According to PBEsol, Sc<sub>2</sub>TiSiO<sub>7</sub> in Cm has a minimum distance between any two atoms of 1.629 Å.
At the GFN1-xTB (tight binding) level, luzonite Al<sub>0.25</sub>Ga<sub>0.75</sub>As in P-43m shows an isotropic aggregate V<sub>S</sub> of 2.294 km/s and an elastic-constant Debye temperature T<sub>D</sub> of 267.1 K.
According to RPBE, the (100) surface of ordered TiGe<sub>0.5</sub>Si<sub>1.5</sub> in C2 (4.2 Å thick) (remark: doubtful: it includes the strain energy of another functional's geometry) has a γ<sub>surf</sub> of 1.40 J/m².
According to PBEsol, the (11-20) surface of Ti<sub>2</sub>CN in R-3m (9.0 Å thick) has a workfunction of 3.71 eV.
At the PBEsol level, TaSiC<sub>2</sub> in P6<sub>3</sub>mc shows an E<sub>form</sub> of 0.12 eV per atom.
At the PBE level, the point defect Al<sub>i</sub><sup>0</sup> in ordered In<sub>0.5</sub>Al<sub>0.5</sub>As<sub>0.5</sub>Sb<sub>0.5</sub> in Pmm2 (periodic cell with 32 atoms) shows a maximum host-atom displacement of 0.154 Å.
According to LDA, Janus PtSSe in P3m1 has an avg. Fermi velocity v<sub>F</sub> of 4.170 10⁵ m/s.
At the r2SCAN level, the point defect Sn<sub>Al</sub> (site 3 of 3) in ZrAl<sub>3</sub> in C2/m (1/24 substitution) shows a mean density of states in a window of roughly ±0.4 eV centred on E<sub>F</sub> of 0.259 states/eV per atom.
At the r2SCAN level, the (010) surface of ordered AlP<sub>0.25</sub>As<sub>0.75</sub> in Cm (7.9 Å thick) shows a γ<sub>surf</sub> of 0.80 J/m².
At the PBE level, the (11-20) surface of ordered Sn<sub>0.8</sub>Ge<sub>0.2</sub>Se<sub>0.2</sub>Te<sub>0.8</sub> in R3m (8.8 Å thick) shows an IP of 4.61 eV.
At the PBEsol level, P substituting for Ge (site 1 of 3) in GeSi3 in P1 (1 in 6) shows an a-axis length of 3.872 Å, a unit-cell parameter b of 6.713 Å, a unit-cell edge length c of 10.20 Å, an average of the 4 shortest interatomic distances from the doping site of 2.352 Å and a per-atom volume change ΔV/V<sub>0</sub> of -1.486 %.
According to SevenNet-l3i5 (machine-learned potential), NaBO2 in P21/c has a mean atomic volume of 13.6 Å3/atom. Measurements on NaBO2 (R-3c) find a volume of 11.08 Å³/atom (diffraction).
According to PBE, the (11-20) surface of AlBAs<sub>2</sub> in R3m (3.7 Å thick) has a calculated energy gap of 1.48 eV.
According to MACE-MPA-0 (machine-learned potential), LaBi<sub>2</sub>Pb in P4/mmm has a bulk modulus B of 50 GPa.
According to PBEsol, the point defect V<sub>Mo</sub><sup>0</sup> (site 2 of 2) in TaWMo<sub>2</sub>P<sub>4</sub> in Amm2 (periodic cell with 24 atoms) has a mean density of states in a window of roughly ±0.4 eV centred on E<sub>F</sub> of 0.348 states/eV per atom.
At the PET-OMAD-S (machine-learned potential) level, a neutral Zr vacancy in ZrNbCN in P4/mmm (under +3.6% of biaxial strain in the (001) plane (on the ordered crystal's own axes), 32-atom cell, from the pure elements) shows a formation energy E<sub>f</sub> of 4.71 eV.